formula & symmetry & system & lab value & theory & remark & result \\
\hline
Sn$_2$CuBa & R$\bar{3}$m, No. 166 & - & - & DFT-r2SCAN & - & density 6.486 g/cm³; mean distance to the nearest neighbour 2.916 Å; lattice constant a 4.448 Å; lattice constant c 19.65 Å; mean distance from the Cu site to its 6 nearest neighbours 2.723 Å \\
CuLaO$_3$ & Ama2, No. 40 & - & - & DFT-HSE06 & - & lattice constant a 5.409 Å; lattice constant b 12.71 Å; lattice constant c 4.027 Å; density 6.008 g/cm³; mean distance to the nearest neighbour 1.944 Å \\
ordered Ta$_{0.75}$Nb$_{0.25}$Se$_2$ & R$\bar{3}$m, No. 166 & - & - & r2SCAN+D3(BJ) & - & lowest optical phonon at the zone centre (negative if imaginary) 82.80 cm⁻¹ \\
ScHf$_2$N & P6$_3$/mmc, No. 194 & under uniaxial strain of +2.4% in the [11$\bar{2}$0] direction, other dimensions fixed & - & DFT-HSE06 & - & density of states within about 0.2 eV of the Fermi level 0.511 states/eV per atom; energy relative to the unstrained cell 8.295 meV/atom; uniaxial stress, positive in tension 6.166 GPa \\
ReBa$_2$H$_7$ & Cm, No. 8 & - & - & vdW-DF3-opt2 & - & formation energy -0.45 eV/atom \\
ZrS & P4/nmm & +0.8% biaxial strain in the (110) plane & unstrained ZrS (P4/nmm): volume = 19.88 Å³/atom (diffraction) & PET-OMat-S (machine-learned potential) & - & volume 18.3 Å³/atom \\
SnCdLi$_2$Te$_2$Se$_2$ & Fmm2, No. 42 & - & - & DFT-HSE06 & - & highest zone-centre vibration of the computed cell 340.6 cm⁻¹; energy of mixing from Li2CdSnTe4 and Li2CdSnSe4 in the I-42m structure 12.04 meV/atom \\
Zn$_4$TiSc$_3$ & P4/mmm, No. 123 & - & - & MACE-MPA-0 (machine-learned potential) & - & formation energy -0.32 eV/atom \\
RhMoNb$_2$ & Fm$\bar{3}$m, No. 225 & - & - & PET-OMAD-S (machine-learned potential) & - & formation energy -0.22 eV/atom \\
Pd$_2$LiH & Fd$\bar{3}$m, No. 227 & - & - & MACE-MPA-0 (machine-learned potential) & - & volume 15.6 Å³/atom \\
Mn$_3$Nb$_2$Ti & P4/mmm, No. 123 & under uniaxial strain of +0.5% in the [100] direction & - & DFT-PBEsol & without LO-TO splitting & highest zone-center phonon frequency 329 cm-1 \\
B4N2PAs & R3m & +2.4% uniaxial strain along [11-20], other dimensions held & - & DFT-HSE06 & - & calculated smallest direct gap 1.340 eV; energy relative to the unstrained cell 5.926 meV/atom; uniaxial stress, positive in tension 8.381 GPa \\